With PBEsol, we obtain for a neutral Cu-on-In antisite (site 1 of 2) in Au12CuIn3 (P4/mmm) (32-atom cell, from the pure elements) an E_form of 0.52 eV. Calculations on hafnium tungsten titanium oxide (HfWTi2O8) (No. 21) with LDA yield a DOS within ~0.4 eV of EF of 0.619 states/eV per atom, a spin polarization around the Fermi energy of 31.37 % and a max. atomic spin moment ms of 0.451 μ_B. With TPSS, we obtain for Y2Sb4O8BrCl (No. 139) a formation energy of -2.11 eV per atom. Calculations on Hf2ZrCo intermetallic (No. 36) with r²SCAN+rVV10 yield an atomic volume of 19.1 Å³/atom. Calculations on a calcium-on-strontium substitution (5-fold site) in Sr5InGa5 intermetallic (No. 187) (1 out of 15) with r2SCAN yield a DOS within ~0.4 eV of EF of 0.505 states/eV per atom. Calculations on a (100)-oriented surface of HfZrAg intermetallic (No. 107) (8.0 Å thick film) with MACE-MPA-0 (machine-learned potential) yield an E_surf of 1.68 J m-2. With PBEsol, we obtain for L12 Fe3Ga (Pm-3m) a DOS within ~0.4 eV of EF of 0.676 states/eV per atom, a spin polarization around the Fermi energy of -14.36 % and a max. atomic spin moment ms of 2.345 μ_B. As measured, Fe3Ga (Fm-3m) has an ordered moment of 1.7 μB (for Fe). Calculations on an indium-on-palladium substitution in lanthanum cobalt palladium phosphide (LaCoPdP2) (No. 67) (1 out of 6) with HSE06 yield a DOS within ~0.4 eV of EF of 0.272 states/eV per atom. Calculations on AlB2SbAs2 (Cm) with HSE12s (remark: doubtful: it relaxed to a cell whose proportions differ from the given one's by over 8%) yield a computed energy gap of 0.00 eV. Calculations on a mercury-on-gold substitution (site 1 of 4) in Mg2Au9Zn intermetallic (No. 123) (1 out of 18) with r²SCAN+SOC yield a substitutional energy of 0.47 eV. With LDA, we obtain for a (111)-oriented surface of Se (No. 221) (16.1 Å thick film) an electron work function of 5.16 eV. In experiments on Se (phase not stated), the work function is 5.9 eV (clean surface in vacuum). With PBEsol+DMFT, we obtain for a bromine-on-oxygen substitution (2-fold site) in magnesium vanadium oxide (MgV2O6) (No. 12) (1 out of 36) a highest long-lived on-site d-electron moment in the paramagnetic (PM) phase of 0.943 μ_B and a largest instantaneous d-electron local moment of 1.639 μ_B. Calculations on Zr2PtPdAl2 intermetallic (No. 38) with r²SCAN+SOC yield a DOS within ~0.4 eV of EF of 0.586 states/eV per atom. With optB86b-vdW, we obtain for FeSn intermetallic (No. 65) a DOS within ~0.4 eV of EF of 0.956 states/eV per atom, a spin polarization around the Fermi energy of -39.48 % and a max. atomic spin moment ms of 1.722 μ_B. In the lab, FeSn (hexagonal kagome (CoSn type), P6/mmm) shows an ordered moment of 1.85 μB (for Fe, 100 K). With HSE06, we obtain for an antimony-on-silicon substitution (site 1 of 2) in two-layer pseudowollastonite (CaSiO3) (1 out of 6) a substitutional energy of 6.96 eV. Calculations on a (100)-oriented surface of BaPt2GeBi (No. 11) (14.3 Å thick film) with PBEsol yield an E_surf of 0.71 J m-2. Calculations on a gallium-on-tin substitution (site 6 of 7) in Sn7Ge2Si5 (No. 44) (1 out of 14) with HSE06 (remark: doubtful: it includes the strain energy of another functional's geometry) yield a substitutional energy of -0.17 eV. Calculations on Fe5Sn intermetallic (No. 12) with PET-OMat-S (machine-learned potential) (remark: without LO-TO splitting) yield a maximum zone-center phonon frequency (no LO-TO splitting) of 309 cm-1. Calculations on a (110)-oriented slab of HfAu2Zn intermetallic (ca. 9 Å thick, outermost hafnium exchanged for zirconium) with r2SCAN yield a DOS within ~0.2 eV of EF of 0.580 states/eV per atom. Calculations on IrS2 (Pa-3) with optB88-vdW (remark: doubtful: it includes the strain energy of another functional's geometry) yield a formation energy of -0.47 eV per atom. When IrS2 (Pnma) is measured, the formation enthalpy is -138 kJ/mol, or -0.4768 eV/atom. Calculations on a (110)-oriented surface of barium hafnium oxide (Ba2Hf3O8) (No. 12) (5.7 Å thick film) with HSE06 yield a computed minimum direct band gap of 4.767 eV. Calculations on a (100)-oriented surface of zirconium nitride (Zr4N3) (No. 139) (4.5 Å thick film) with r2SCAN (remark: doubtful) yield an electron work function of 2.49 eV. With HISS, we obtain for a two-dimensional crystal of Sn4PtS8Se2 (No. 8) (2-layer stack) (remark: doubtful: the reference from which the result counts may be unsound) an electron affinity χ of 4.79 eV. With HSE06, we obtain for the (010) surface of Cs4PtO4 (C2/m) (6.6 Å film) a computed minimum direct band gap of 1.218 eV. Calculations on a neutral tungsten-on-niobium antisite defect in Nb3W5 intermetallic (No. 229) (supercell size: 32 atoms, chemical potential limit: W-rich) with optB88-vdW (remark: doubtful: it includes the strain energy of another functional's geometry) yield an E_form of -0.22 eV. With PBEsol+SOC, we obtain for a copper-on-zinc substitution (site 3 of 3) in zinc molybdenum oxide (Zn3Mo2O9) (No. 11) (1 out of 6) a net magnetic moment of the simulation cell (spin only) of 0.997 μ_B, a max. atomic spin moment ms of 0.600 μ_B and a maximum absolute m_orb over all atomic sites of 0.068 μ_B. Calculations on a (100)-oriented surface of Ta4CS5 (No. 12) (21.9 Å thick film) with MS1 yield a DOS within ~0.2 eV of EF of 0.220 states/eV per atom. Calculations on neutral interstitial nitrogen in Ca2Pt3Zn intermetallic (No. 166) (24-atom simulation cell) with optB88-vdW yield a DOS within ~0.4 eV of EF of 0.364 states/eV per atom. Calculations on BaTeI (No. 12) with PBEsol yield a computed max. energy gap near EF of 0.727 eV and a computed HOMO-LUMO energy gap ΔEHL of 0.727 eV. Calculations on a neutral H interstitial in Zr7Te (Fm-3m) (32-atom cell, Zr-rich) with r2SCAN yield an E_form of -0.53 eV. With r2SCAN, we obtain for a (110)-oriented surface of titanium iridium oxide (Ti3IrO) (No. 63) (8.6 Å thick film) a DOS within ~0.4 eV of EF of 0.733 states/eV per atom. Calculations on a neutral missing beryllium atom in rubidium beryllium chloride (RbBeCl3) (No. 36) (relative to the pure elements, supercell of 30 atoms) with SevenNet-l3i5 (machine-learned potential) yield an E_form of 5.16 eV.